Within DFT (r2SCAN), monoclinic BaMoW2Se3 (barium molybdenum tungsten selenide) in P2_1/m is found to have a ρ of 8.707 g/cm³, a mean nearest-neighbour (NN) spacing of 2.770 Å, a lattice constant a of 9.058 Å, a b of 4.490 Å, a c lattice constant of 9.059 Å and an angle between the a and c axes of the conventional cell of 119.8 degrees.

Within r²SCAN+D3(BJ)-ATM+SOC, orthorhombic Ta2Ru intermetallic in Fmmm (remark: doubtful: the average over energy may be far from the value at the Fermi level itself, and can even change the other way) is found to have a DOS within ~0.4 eV of EF of 0.775 states/eV per atom.

The (001) facet of perovskite YbVO3 (7.8 Å film) was studied in PET-OMat-S (machine-learned potential), where its γ_surf equals 1.5 J m⁻².

Within DFT (r2SCAN), the (110) facet of tetragonal Ta2VW3 intermetallic in P4/mmm (4.5 Å film) is found to have a computed energy band gap of 0.0 eV.

A copper-for-silicon substitution in hexagonal Hf5Si3 (hafnium silicide) in P6_3/mcm (1 in 12) was studied in r²SCAN+rVV10 (remark: doubtful: it includes the strain energy of another functional's geometry), where its energy of substitution equals 1.9 eV.

Within MACE-MPA-0 (machine-learned potential), monoclinic Ca3Ir2B (calcium iridium boride) in C2/c (remark: doubtful: the cell is unstable against strain in DFT) is found to have a Hill-averaged shear modulus GH of 17.03 GPa, a Hill Young's modulus EH of 47.23 GPa, a Hill-averaged Poisson ratio of 0.387, a longitudinal wave speed cL in a polycrystal of 3.777 km s⁻¹, a polycrystalline shear wave velocity of 1.623 km s⁻¹ and an elastic-constant Debye temperature TD of 194.7 K.

KRbCa2As2 in P4mm was studied in DD-RSH-CAM, where its computed energy band gap equals 2.2 eV.

Within DFT (LDA), the (010) surface of Mo2P3As in Cm (9.4 Å film) (remark: doubtful: it includes the strain energy of another functional's geometry) is found to have a γ_surf of 2.6 J m⁻².

A neutral silver monovacancy (14-fold site) in tetragonal Sc4ZrAg3 intermetallic in P4/mmm (32-atom cell) was studied in OFR2, where its DOS within ~0.4 eV of EF equals 1.096 states/eV per atom.

Within HSE06+BSE, a sheet of rhombohedral HfSHBr in R3m (1 layer) is found to have a ground-state direct-exciton binding energy of 0.928 eV and a lowest dipole-allowed exciton energy of 2.414 eV.

Within SG4, a bromine-for-sulfur substitution in trigonal HfZrCS in P-3m1 (1 in 8) is found to have a DOS within ~0.4 eV of EF of 0.257 states/eV per atom.

Within r²SCAN+D3(BJ), a neutral palladium monovacancy (11-fold site) in tetragonal Pd7AlGe2 (palladium aluminum germanide) in I4/mmm (30-atom cell) is found to have a DOS within ~0.4 eV of EF of 0.301 states/eV per atom.

Within hybrid DFT (HSE06), the (110) facet of tetragonal ordered Hf0.2Ti0.8C in I4/m (9.8 Å film) (remark: doubtful: it includes the strain energy of another functional's geometry) is found to have a γ_surf of 2.7 J m⁻².

Neutral hydrogen at an interstitial site in monoclinic ordered BaPt3Sn0.5Ge0.5 in C2/m (30-atom cell, from the pure elements) was studied in DFT (r2SCAN), where its ΔEf equals 0.1 eV.

Within hybrid DFT (HSE06), neutral antisite tungsten on the molybdenum sublattice (site 2 of 3) in trigonal Ta2W2Mo3P7 (tantalum tungsten molybdenum phosphide) in P3m1 (56-atom cell, from the pure elements) (remark: doubtful: it includes the strain energy of another functional's geometry) is found to have a ΔEf of 0.6 eV.

tetragonal Sr2CuGaO3S in P4/nmm was studied in hybrid DFT (HSE06), where its computed energy band gap equals 2.1 eV. Measurements on Sr2CuGaO3S (P4/nmm) find a band gap of 2.43 eV (powder, diffuse reflectance).